Computed values

gallium antimonate (GaSbO<sub>4</sub>) (No. 65) by DFT (r2SCAN) -> bulk modulus 207 GPa
chromium niobate (CrNbO<sub>4</sub>) (No. 13) by r2SCAN+U -> bulk modulus 216 GPa; vs observed: CrNbO4 (alloy, P42/mnm): bulk modulus 180 GPa
TlCuCd2Sb2Se2S4 (I-4) by DFT (r2SCAN) -> bulk modulus 28 GPa
O1-lithium titanium disulfide by DFT (r2SCAN) -> bulk modulus 60 GPa
Ti<sub>2</sub>Be<sub>2</sub>Ba<sub>4</sub>NaB<sub>6</sub>O<sub>18</sub>Cl<sub>3</sub> (No. 102) by DFT-PBEsol -> bulk modulus 53 GPa
Ti<sub>8</sub>Cu<sub>9</sub>Li<sub>15</sub>Ge<sub>4</sub>O<sub>36</sub> (No. 2) by r2SCAN+U -> bulk modulus 115 GPa
Hf<sub>8</sub>C<sub>5</sub> (No. 166) by DFT (r2SCAN) -> bulk modulus 178 GPa
Zr<sub>3</sub>Mg<sub>2</sub>N<sub>5</sub> (No. 12) by r2SCAN+rVV10 -> bulk modulus 215 GPa
Zn<sub>8</sub>Mg<sub>19</sub>N<sub>18</sub> (No. 139) by DFT (r2SCAN) -> bulk modulus 91 GPa
Pb<sub>2</sub>Cu<sub>2</sub>Pt<sub>4</sub>Ni<sub>4</sub>Y<sub>5</sub>Lu<sub>5</sub>Sb<sub>8</sub> (No. 82) by DFT (r2SCAN) -> bulk modulus 98 GPa
BiPtRh<sub>3</sub>Y<sub>4</sub>Te<sub>3</sub> (No. 160) by r2SCAN+rVV10 -> bulk modulus 105 GPa
Pt<sub>3</sub>Ta (No. 59) by DFT (r2SCAN) -> bulk modulus 284 GPa
CuGa (P-6m2) by r2SCAN+rVV10 -> bulk modulus 120 GPa
Ta<sub>2</sub>AlO<sub>6</sub> (No. 136) by DFT (r2SCAN) -> bulk modulus 259 GPa
neodymium zirconate (Nd<sub>2</sub>Zr<sub>2</sub>O<sub>7</sub>) (No. 227) by DFT (r2SCAN) -> bulk modulus 176 GPa; vs observed: bulk modulus 140 GPa (powder, high-pressure X-ray diffraction)
AgSbTe (No. 12) by r2SCAN+rVV10 -> bulk modulus 36 GPa
bismuth sulfide (Bi<sub>2</sub>S<sub>3</sub>) (No. 166) by r2SCAN+rVV10 -> bulk modulus 35 GPa; vs observed: Bi2S3 (Pnma): bulk modulus 36.6 GPa
SrPb2O (I4/mmm) by r2SCAN+rVV10 -> bulk modulus 57 GPa
ScCaAsF<sub>2</sub> (No. 186) by DFT (r2SCAN) -> bulk modulus 79 GPa
Al<sub>2</sub>AgGe<sub>2</sub>As<sub>5</sub> (No. 5) by DFT (r2SCAN) -> bulk modulus 69 GPa
Hf7Ti2O9 (P-62m) by r2SCAN+U -> bulk modulus 221 GPa
In<sub>3</sub>La<sub>4</sub> (No. 148) by DFT (r2SCAN) -> bulk modulus 41 GPa
TiPt<sub>2</sub>O<sub>6</sub> (No. 12) by DFT (r2SCAN) -> bulk modulus 181 GPa
Ru<sub>2</sub>Ba<sub>3</sub>O<sub>10</sub> (No. 143) by DFT (r2SCAN) -> bulk modulus 37 GPa
VSiP<sub>2</sub>O<sub>8</sub> (No. 56) by r2SCAN+U -> bulk modulus 27 GPa
Th<sub>4</sub>YN<sub>5</sub> (No. 166) by DFT (r2SCAN) -> bulk modulus 180 GPa
MoCu<sub>3</sub>O<sub>6</sub> (No. 205) by r2SCAN+U -> bulk modulus 129 GPa
Co4NiBe3GeSi (R3m) by DFT (r2SCAN) -> bulk modulus 210 GPa
Zr<sub>8</sub>C<sub>3</sub>N<sub>4</sub> (No. 12) by DFT (r2SCAN) -> bulk modulus 227 GPa
Sn3W2O9 (P-1) by DFT (r2SCAN) -> bulk modulus 16 GPa
Ba2Ta5Nb10O32 (R3) by DFT (r2SCAN) -> bulk modulus 139 GPa
infinite-layer LaPdO2 by DFT (r2SCAN) -> bulk modulus 148 GPa